When YHf2N3 (#186) is calculated with r²SCAN, the formation energy from the elements is -1.94 eV atom⁻¹.

When suolunite (Ca2Si2O5(OH)2·H2O) (Fdd2) is calculated with r²SCAN, the mean atomic volume is 10.2 A^3/atom. Measurements on Ca2Si2O5(OH)2·H2O (Fdd2) find a volume of 10.29 Å³/atom (diffraction).

When alumotantite (AlTaO4) is calculated with G0W0 with spin-orbit coupling, the calculated Eg is 5.49 eV.

We ran r2SCAN+rVV10 on AgZnInTe3 (Cm) and found that its density ρ is 5.88 g/cm3, its ΔE vs. competing phases is 14 meV atom⁻¹ and its E_coh is 2.88 eV atom⁻¹.

We ran G0W0 from r2SCAN on Rb3Br2Cl (P4/mmm) and found that its calculated QP gap at the G0W0 level is 7.22 eV.

We ran r2SCAN+rVV10 on Na2CuAl7 (#99) and found that its formation energy from the elements is 0.02 eV atom⁻¹.

When Sn2WO5 (#14) is calculated with r²SCAN, the magnetic moment per atom is 0.00 μ_B/atom.

We ran r²SCAN on the (102) surface plane of MgGa2SnN4 (#121) and found that its surface formation energy is 1.88 J/m^2.

We ran r2SCANh on GaB15As8P8 (#5) and found that its formation energy from the elements is -0.26 eV atom⁻¹.

When Au5Sn (R32) is calculated with r²SCAN, the elastic shear modulus is 17 GPa and the Young's modulus (Y) is 48 GPa. In experiments on it, the Young's modulus is 62 GPa (resonance).

When La7Ta8SbO8N16 (P1) is calculated with HSE, the magnetic moment per atom is 0.00 μ_B/atom.

We ran r2SCAN+rVV10 on OsSbS (#14) and found that its elastic shear modulus is 110 GPa and its Young's modulus (Y) is 271 GPa.

We ran r2SCAN+rVV10 on the (211) surface plane of RaTaO2N (#123) (remark: may be polar) and found that its surface formation energy is 2.08 J/m^2.

We ran r2SCAN+rVV10, against HSE06's band edges on the Cu_i defect in Mg2CdSeS2 (#36) and found that its donor level below the CBM is 0.43 eV and its depth of the defect's deepest level from the nearer band edge is 0.43 eV.

We ran r²SCAN on AcGaO3 (#221) and found that its r2SCAN high-frequency relative permittivity is 4.49.

When Ba4SbCl5 (#31) is calculated with the study of doping limits (r2SCAN, against HSE06's band edges), the n-type Fermi-level pinning position below the conduction band edge is -0.213 eV.

We ran r²SCAN on Ti8Ga4CN3 (#164) and found that its K0 is 166 GPa.

We ran r²SCAN on CaFe2O4-type SrSc2O4 and found that its mean atomic volume is 12.5 A^3/atom.

We ran r²SCAN on LaPtIn (#189) and found that its elastic shear modulus is 32 GPa and its Young's modulus (Y) is 85 GPa.

We ran HSE on Th2CBr3 (#12) and found that its calculated Eg (direct) is 0.84 eV and its calculated band-gap energy (incl. SOC) is 0.28 eV.

When the (110) surface plane of Ga2Te5 (#87) is calculated with r2SCAN+rVV10, the surface formation energy is 0.33 J/m^2.

When the (11-20) surface of Cd4ZnO5 (R3m) is calculated with r²SCAN, the VBM depth below vacuum is 5.76 eV.

We ran HSE06 with spin-orbit coupling where it matters, at 300 K on RuPS (P21/c) and found that its valence-band DOS effective mass md* from HSE06 is 1.35 m_0.

We ran HSE on Ba24MnVW6O48 (#225) (no spin) and found that its density ρ is 6.43 g/cm3.

We ran r²SCAN on hexagonal ZrRuAs and found that its magnetic moment per atom is 0.00 μ_B/atom.

When Ag2Hg2Te3O12 (#14) is calculated with HSE, the mean atomic volume is 14.2 A^3/atom. Measurements on Ag2Hg2Te3O12 (P21/c) find a volume of 13.68 Å³/atom (295 K, diffraction).

When Mg2GeN2 (P42/mbc) is calculated with GGA-PBEsol, the formation energy from the elements is -0.57 eV atom⁻¹.

When InSiS3 (P-31m) is calculated with HSE, the magnetic moment per atom is 0.00 μ_B/atom.

When the (0001) surface plane of Nb5Si3B (#193) is calculated with r²SCAN, the electron work function is 3.50 eV.

We ran r²SCAN on Sc2Fe (#139) and found that its mean atomic volume is 18.6 A^3/atom.

We ran r²SCAN on the (101) surface of Cs2K4Zn2O5 (P42/mnm) and found that its VBM depth below vacuum is 2.40 eV.

When La4MgTi3O12 (#2) is calculated with r²SCAN, the mean atomic volume is 12.3 A^3/atom.